First-principles data

Task: estimate the r2SCAN result for Cu substituting for Se (site 1 of 2) in γ-InSe (R3m) (1 in 14).
Answer: calculated maximum gap around the Fermi energy 0.717 eV and calculated occupied-unoccupied gap 0.000 eV
In the lab, undoped InSe (R3m) shows a band gap of 1.26 eV (300 K, Photoluminescence).

Q: What does vdW-DF3-opt2 give for the neutral Al vacancy (VAl) in Al3CuY3Ge2 (P31m) (27-atom supercell, referenced to the pure elements) (remark: doubtful: it includes the strain energy of another functional's geometry)?
A: The formation energy E_f is 1.57 eV.

Q: What does HSE03 give for a Ni dopant on a Co site (NiCo) in Co4FeHf (F-43m) (1 out of 16)?
A: The largest local magnetic moment (spin contribution) is 3.320 μB.

Task: estimate the r2SCAN result for a Ru dopant on a vanadium site (Ru(V)) in Co3V (Pm-3m) (1 out of 8).
Answer: electronic density of states near the Fermi level (within about 0.4 eV) 0.956 states/eV per atom

Q: What does PBEsol give for TlLuPo2 (R-3m)?
A: The calculated band gap is 0.15 eV.

Q: What does r2SCAN give for Ir2PbGe (Pmc21)?
A: The mean separation ⟨d⟩ between lead and its 6 closest neighbors is 2.733 Å.

Q: What does HSE06 give for a Zn dopant on a Ni site (ZnNi) in Ni2ErP2 (I4/mmm) (25% Zn substitution)?
A: The electronic density of states near the Fermi level (within about 0.4 eV) is 0.272 states/eV per atom, the spin polarization near the Fermi level is -1.94 %, the net spin magnetization integrated over the cell is 5.964 μB and the largest local magnetic moment (spin contribution) is 2.964 μB.

Task: estimate the r2SCAN result for a neutral Al vacancy (next to 4 Al, 2 Ru and 8 Ti) in Ti4TaRu3Al2 (P4mm) (40-atom cell, from the pure elements).
Answer: formation energy E_f 1.72 eV

Q: What does r2SCAN give for a vanadium dopant on a W site in WRh2O6 (P42/mnm) (1 out of 4) (remark: doubtful)?
A: The substitutional energy is 0.07 eV.

Q: What does HSE06 give for GaScMg (110) (F-43m) (6.8 Å thin film)?
A: The calculated minimum vertical band gap is 0.205 eV.

Q: What does HISS give for a neutral N vacancy in HfZr2N (Immm) (36-atom cell)?
A: The electronic density of states near the Fermi level (within about 0.4 eV) is 0.418 states/eV per atom.

Task: estimate the EV93 result for a neutral Ta vacancy in TaMnPt2 (P4/mmm) (32-atom cell).
Answer: electronic density of states near the Fermi level (within about 0.4 eV) 0.444 states/eV per atom, spin polarization near the Fermi level -63.68 %, net spin magnetization integrated over the cell 20.15 μB and largest local magnetic moment (spin contribution) 3.338 μB

Q: What does non-SCC DFTB (tight binding) give for SiN2 (Pa-3)?
A: The atomic volume is 8.8 A^3/atom.

Task: estimate the HISS+SOC result for the (110) surface of Ca2PdAu (Fm-3m) (10.0 Å film).
Answer: calculated band gap 0.00 eV

Task: estimate the PBEsol result for Ni4Pd3Pt (100) (I4/mmm) (3.8 Å thin film).
Answer: electronic density of states near the Fermi level (within about 0.2 eV) 1.692 states/eV per atom, spin polarization near the Fermi level -67.61 % and largest local magnetic moment (spin contribution) 0.901 μB

Q: What does r2SCAN give for a Ge dopant on a Te site (GeTe) (next to 1 Ti and 2 Zr) in ordered Zr0.5Ti0.5Te2 (P2/m) (1 out of 16)?
A: The electronic density of states near the Fermi level (within about 0.4 eV) is 0.384 states/eV per atom.